{"compound": "Ba2SnTiO6", "space_group": "P4/mmm", "system": "-1% biaxial strain in the (110) plane", "method": "PBE", "calculated minimum vertical band gap [eV]": 2.010}
{"compound": "TiO2", "space_group": "P3221", "system": "on the lattice of GeO2", "method": "PET-OMAD-S+D3(BJ) (machine-learned potential)", "min. optical phonon freq. at Γ (imag. as negative) [cm^-1]": 130.6}
{"compound": "ScAlNb2O8", "space_group": "Cm, monoclinic", "method": "rSCAN", "remark": "doubtful: it includes the strain energy of another functional's geometry", "heat of formation [eV atom⁻¹]": -3.1}
{"compound": "Ti2Si3C5", "space_group": "R3m, rhombohedral", "system": "-1.5% isotropic strain within the (0001) plane", "method": "PBE", "hole effective mass (harmonic mean over directions) [m_e]": 0.756, "strain energy per atom [meV/atom]": 7.141, "average in-plane stress (σ_xx + σ_yy)/2 (tensile > 0) [GPa]": -6.692}
{"compound": "HfZr2GeO8", "space_group": "P-4m2, tetragonal", "system": "at 4 gigapascals", "method": "PBEsol", "length of lattice vector a [angstrom]": 3.494, "lattice parameter c [angstrom]": 10.39, "mass density [g/cc]": 7.348, "mean NN distance [angstrom]": 2.003, "minimum first-shell distance around Ge [angstrom]": 1.959, "distance from Ge to its farthest first-shell neighbor [angstrom]": 1.959}
{"compound": "ThCu2", "space_group": "P6/mmm", "method": "r²SCAN", "mean atomic volume [Å³ per atom]": 19, "expt.": "volume 19.29 Å³/atom (diffraction)"}
{"compound": "H", "space_group": "Cmce", "method": "LDA", "remark": "doubtful: it includes the strain energy of another functional's geometry", "total-energy difference E − E_I4/mmm [meV/atom]": -2.39}
{"compound": "alumina (Al2O3)", "space_group": "R-3, rhombohedral", "method": "r2SCAN+rVV10", "calculated bandgap [eV]": 6.9, "expt.": "Al2O3 (α, R-3c): band gap 8.7 eV (single crystal)"}
{"compound": "InBN2", "space_group": "P-6m2, hexagonal", "method": "rev-vdW-DF2", "mean atomic volume [Å³ per atom]": 15}
{"compound": "ordered MgS0.5Se0.5", "space_group": "P4/mmm, tetragonal", "method": "LDA", "electron effective mass m* [m_e]": 0.31}
{"compound": "MgPb", "space_group": "P4/mmm, tetragonal", "system": "+1.2% isotropic strain within the (001) plane", "method": "LDA", "remark": "doubtful; without LO-TO splitting", "top zone-centre optical mode [cm^-1]": 168}
{"compound": "GaAlO3", "space_group": "R-3, rhombohedral", "method": "HSE06@PBE", "calculated minimum vertical band gap [eV]": 5.560, "expt.": "GaAlO3 (alloy, R-3c): band gap 6.45 eV (film, XPS energy-loss onset)"}
{"compound": "GeBiSbTe4", "space_group": "R3m, rhombohedral", "system": "-1% isotropic strain within the (0001) plane", "method": "rev-vdW-DF2", "calculated bandgap [eV]": 0.3, "expt.": "unstrained GeBiSbTe4 (trigonal, R-3m): band gap 0.2 eV"}
{"compound": "CdZn2STe2", "space_group": "Cm, monoclinic", "method": "PBEsol", "Debye temperature Θ_D from the average sound velocity [K]": 222.6}
{"compound": "γ-VH2", "space_group": "Fm-3m", "method": "PW91", "B_0 [GPa]": 181}
{"compound": "Mn2PtPd", "space_group": "P4/mmm, tetragonal", "method": "PET-OMat-S (machine-learned potential)", "remark": "not the ground state; without LO-TO splitting", "top zone-centre optical mode [cm^-1]": 231}
{"compound": "ordered Mg0.5Zn0.5S0.25Te0.75", "space_group": "Pm, monoclinic", "system": "-0.8% isotropic strain within the (001) plane", "method": "PBEsol", "length of lattice vector a [angstrom]": 7.303, "unit cell dimension b [angstrom]": 4.238, "lattice parameter c [angstrom]": 7.537, "mass density [g/cc]": 4.463, "mean NN distance [angstrom]": 2.541, "minimum first-shell distance around Mg [angstrom]": 2.493}
{"compound": "Pb3ZrTi2O9", "space_group": "Cmm2, orthorhombic", "method": "MACE-MPA-0 (machine-learned potential)", "remark": "without LO-TO splitting", "top zone-centre optical mode [cm^-1]": 765}
{"compound": "RuV3O8", "space_group": "Cmmm", "method": "PBEsol", "remark": "doubtful", "DOS near E_F (about ±0.4 eV) [states/eV per atom]": 0.553, "spin polarisation near the Fermi level [%]": 43.47, "largest atomic spin magnetic moment [μB]": 0.536}
{"compound": "Mn2PtPdNi4", "space_group": "Pmmm, orthorhombic", "method": "LDA", "remark": "doubtful: it includes the strain energy of another functional's geometry", "heat of formation [eV atom⁻¹]": -0.1}
{"compound": "Si2GeO6", "space_group": "C222", "system": "-1% uniaxial strain along [100]", "method": "PET-OMat-S (machine-learned potential)", "strain energy per atom [meV/atom]": 0.535, "axial stress under uniaxial loading (tensile positive) [GPa]": -1.156}
{"compound": "ordered CdSe0.5Te0.5", "space_group": "Cm, monoclinic", "system": "+2% biaxial strain in (001), no Poisson relaxation", "method": "PBEsol", "strain energy per atom [meV/atom]": 6.924, "average in-plane stress (σ_xx + σ_yy)/2 (tensile > 0) [GPa]": 1.913}
{"compound": "Pb9TiO11", "space_group": "P4, tetragonal", "system": "-2.25% biaxial strain in (001), no Poisson relaxation", "method": "LDA", "electron effective mass m* [m_e]": 0.47}
{"compound": "ordered MoS0.5SeTe0.5", "space_group": "P3m1, trigonal", "system": "at 2 gigapascals", "method": "PET-OMAD-S+D3(BJ) (machine-learned potential)", "min. optical phonon freq. at Γ (imag. as negative) [cm^-1]": 39.71}